Simulation summary

With GGA-PBE, we obtain for tetragonal Ag₂ZnPbS₄ in I-42m a volume of 24.4 Å³/atom.
With GGA-PBEsol, we obtain for rock-salt ZnTe in Fm-3m a volume of 22.7 Å³/atom. Experiment gives ZnTe (F-43m) a volume of 28.22 Å³/atom (diffraction).
Calculations on Nb2SSe2Te in P3m1 with PBE+D3(BJ) yield a volume of 21.5 Å³/atom.
With PET-OMAD-S (machine-learned potential), we obtain for monoclinic Ta₂TiVC₄ in C2/m (+1.2% uniaxial strain along [010]) a volume of 10.2 Å³/atom.
Calculations on rutile NbO₂ with GGA-PBEsol yield a volume of 11.6 Å³/atom. In experiments on NbO2 (I41/a), the volume is 11.59 Å³/atom (diffraction).
With PBE+U, we obtain for triclinic FeCo₂WO₆ in P1 a volume of 11.0 Å³/atom.
With GGA-PBE, we obtain for cubic Ba₄TiSn₃O₁₂ in Im-3m a volume of 14.3 Å³/atom.
With AM05, we obtain for rhombohedral GaInAsBi in R3m a volume of 30.1 Å³/atom.
Calculations on NiWO4 in P2/c (-1.2% uniaxial strain along [001]) with r²SCAN yield a volume of 10.6 Å³/atom. Experimentally, unstrained NiWO4 (P2/c) has a volume of 10.65 Å³/atom (diffraction).
With PET-OMAD-S (machine-learned potential), we obtain for rhombohedral ordered Ta₁.₅Nb₁.₅Pb in R32 a volume of 18.7 Å³/atom.
With PET-OMAD-S (machine-learned potential), we obtain for orthorhombic ordered Si₀.₅Ge₀.₅ in Pmma a volume of 21.3 Å³/atom.
With SevenNet-l3i5 (machine-learned potential), we obtain for orthorhombic Sr₂BiNbO₆ in Pmm2 a volume of 17.6 Å³/atom.
Calculations on rhombohedral KNbO3 in R3m (-0.8% biaxial strain in the (0001) plane) with GGA-PBE yield a volume of 13.2 Å³/atom. In the lab, unstrained KNbO3 (P4mm) shows a volume of 12.98 Å³/atom (diffraction).
With WC, we obtain for trigonal LaYO₃ in P3m1 a volume of 14.7 Å³/atom.
Calculations on monoclinic InGa₂N₃ in Cm (+2% biaxial strain in the (100) plane) with GFN1-xTB (tight binding) yield a volume of 14.6 Å³/atom.
Calculations on tetragonal Cu₂PbGeSe₄ in I-4 (-1.5% biaxial strain in the (001) plane) with GGA-PBE yield a volume of 25.9 Å³/atom.
With optB88-vdW, we obtain for rhombohedral ordered RuGe₀.₂₅Si₀.₇₅ in R3 (+3.6% biaxial strain in the (11-20) plane) a volume of 14.5 Å³/atom.
With SevenNet-0 (machine-learned potential), we obtain for trigonal ordered Cd₀.₅Zn₀.₅S in P3m1 a volume of 23.1 Å³/atom.
Calculations on trigonal AuCu₅Sn₆ in P-3m1 with r²SCAN yield a volume of 19.3 Å³/atom.
With r²SCAN, we obtain for orthorhombic WHfSi₂O₈ in Imm2 a volume of 9.8 Å³/atom.
Calculations on rhombohedral Mg₄SnSe₄Te in R3m with GGA-PBE yield a volume of 23.4 Å³/atom.
With GGA-PBEsol, we obtain for monoclinic ordered CuIn₀.₇₅Al₀.₂₅O₂ in P2/m a volume of 12.7 Å³/atom.
With LDA, we obtain for monoclinic SnReSe₄ in P2/m (remark: doubtful) a volume of 22.1 Å³/atom.
With SevenNet-0 (machine-learned potential), we obtain for HfZrCN in P2/m (started as P2/m (form 2)) a volume of 12.4 Å³/atom.